Computed values

| Crystal | Space group | System | experimental value | Functional | Remark | top zone-centre optical mode [1/cm] |
|---|---|---|---|---|---|---|
| tetragonal LiAgAl₂Se₄ | I4̄2m, tetragonal | - | - | r²SCAN | without LO-TO splitting | 411 |
| tetragonal ZrAgAl₂ | P4/mmm, tetragonal | - | - | PET-OMAD-S (machine-learned potential) | without LO-TO splitting | 307 |
| trigonal Nb₅VC₆ | P3̄m1, trigonal | - | - | PET-OMat-S (machine-learned potential) | without LO-TO splitting | 632 |
| α-lead monoxide | - | +1.6% uniaxial strain along [100], other dimensions held | - | r2SCAN+rVV10 | without LO-TO splitting | 409 |
| tetragonal TaMo₄ | I4/m, tetragonal | - | - | GGA-PBEsol | without LO-TO splitting | 264 |
| Mg2Si | Fm-3m | at 6 GPa | Mg2Si (Fm-3m) at ambient pressure: highest zone-centre phonon 266.9 cm⁻¹ (300 K, infrared-active TO mode) | SG4 | without LO-TO splitting | 332 |
| monoclinic Se₂O | C2, monoclinic | - | - | r2SCAN+D3(BJ) | doubtful: it relaxed to a cell whose proportions differ from the given one's by over 8%; without LO-TO splitting | 491 |
| monoclinic Ge₄Si₃C | Pm, monoclinic | - | - | PET-OMat-S (machine-learned potential) | without LO-TO splitting | 594 |